Simulation summary

FeHfO3 (Pnma); r2SCAN+U; computed direct gap E_g^dir 3.08 eV
BaPaNbO6 (P6322); hybrid DFT (HSE06); computed direct gap E_g^dir 5.03 eV
GaAsO3 (Pnma); hybrid DFT (HSE06); computed band gap 3.7 eV
Zn2SiO4 (zinc silicate) (I-42d, no. 122); DFT-PBE; bulk modulus B_0 133 GPa
Er3Ni2Al2Si2 (Amm2, no. 38); DFT (r2SCAN); D_calc 7.66 g cm⁻³; density of states at the Fermi level 0.319 per eV per atom
Ca2AlAsS2 (R3m, no. 160); DFT (r2SCAN); magnetic moment 0.0 μB/atom
Cs2NiAs2 (Cmcm, no. 63); HSE06 with spin-orbit coupling; computed band gap 1.6 eV
Ta2BSe2 (P-3m1, no. 164); r2SCAN+rVV10; sliding barrier ΔE_slide 1.51 meV/Å^2; sliding barrier ΔE_slide (larger value if there are two inequivalent gaps) 1.51 meV/Å^2
PdPt2I6 (P-1); r2SCAN+rVV10; mean atomic volume 32 Å³ per atom
MgZn3Se4 (P-43m); hybrid DFT (HSE06); mean atomic volume 24 Å³ per atom
MnBrCl2 (C2/m, no. 12); r2SCAN+U+rVV10; formation energy -1.1 eV per atom
K2PtF4 (I4/mmm, no. 139), no spin; DFT (r2SCAN); formation energy -2.3 eV per atom
Ba2Ca2Fe4O9 (I4/mmm, no. 139), transition: Néel; PBE force theorem; Curie–Weiss temperature from the magnetic force theorem -973 K; magnon bandwidth W (force theorem) 216 meV; magnon velocity from the magnetic force theorem 69.4 km s⁻¹
Mn4GeSe2 (I4/mmm, no. 139); DFT (r2SCAN); magnetic moment 0.0 μB/atom
Ag2Te (silver telluride) (P212121, no. 19); r2SCAN+rVV10; bulk modulus B_0 63 GPa; vs measured: Ag2Te (monoclinic beta-Ag2Te, P21/c): bulk modulus = 66.48 GPa (powder, 300 K, high-pressure XRD)
Np2Pt3Si4 (P21/c); DFT (r2SCAN) (remark: the magnetic order is undecided); magnetic moment 0.9 μB/atom
Ba2SrMoO6 (P21/c); DFT (r2SCAN); shear modulus of elasticity 37 GPa; E 100 GPa
Cs4IO(IO3)3 (P1, no. 1); r2SCAN+rVV10; D_calc 5.07 g cm⁻³; energy relative to the most stable decomposition products 63 meV per atom; atomisation energy per atom 3.16 eV per atom
AlSiCN (P3m1, no. 156); hybrid DFT (HSE06); computed band gap 4.4 eV
Sr2Fe4Cr2O11 (C2, no. 5); r2SCAN+U; max. atomic moment 3.70 μ_B; J_s 0.00 T; energetic preference for ferromagnetism over the lowest-lying alternative ordering -217 meV per magnetic atom
hexagonal tantalum disilicide; DFT (r2SCAN); mean atomic volume 14 Å³ per atom; vs measured: volume = 14.47 Å³/atom (diffraction)
MnPb8O (P4/nmm, no. 129); DFT (r2SCAN); magnetic moment 0.0 μB/atom
Mn2O3F (Cmcm, no. 63); r2SCAN+rVV10; D_calc 5.03 g cm⁻³; energy relative to the most stable decomposition products 36 meV per atom; atomisation energy per atom 4.97 eV per atom
Li2In2SiTe6 (Cc, no. 9); r2SCANh; formation energy -0.6 eV per atom